crystal; space group; case; method; remark; result; expt.
BiSb3Te6; -; free-standing 2D crystal; HSE06@PBE; -; computed band gap 1.11 eV; -
NaCuHfSe3; Pnma, No. 62; +1.2% uniaxial strain parallel to [001]; PBEsol; -; computed minimum direct band gap 0.301 eV; unstrained NaCuHfSe3 (P21/m): band gap 1.3 eV (powder, diffuse reflectance)
ordered Na0.5Li0.5S; P-6m2, No. 187; -; PBE; doubtful: it includes the strain energy of another functional's geometry; E_form -0.85 eV atom⁻¹; -
HfSSe; P3m1; -4.5% uniaxial strain along [0001], other dimensions held; MACE-MPA-0+D3(BJ) (machine-learned potential); -; "strain energy per atom 8.536 meV atom⁻¹; σ (uniaxial, tension positive) -2.989 GPa"; -
CuCdS2; P-4m2, No. 115; -; PET-OMat-S (machine-learned potential); -; "second-order elastic constant C44 19.27 GPa; Poisson's ratio (Voigt–Reuss–Hill average) 0.399; polycrystalline longitudinal elastic wave velocity vl 4.242 km/s; transverse elastic wave velocity in the polycrystal 1.739 km/s; Debye temperature ΘD from the average sound velocity 210.5 K"; -
BaPbF2Cl2; R-3m, No. 166; -; RPBE; -; computed minimum direct band gap 3.752 eV; -
HfZrC2; R-3m; +1% biaxial strain in the (0001) plane; PBE; -; "lattice parameter along the a axis 3.342 angstrom; unit-cell parameter c 32.25 angstrom; D_calc 9.379 g/cc; mean nearest-neighbour distance 2.348 angstrom; minimum distance from Zr to its nearest neighbors 2.359 angstrom; distance from Zr to its farthest first-shell neighbor 2.362 angstrom"; -
Cs3AgO; P63/mmc; -3% biaxial strain in the (10-10) plane, other dimensions held; PBEsol; -; static εr 10.8; -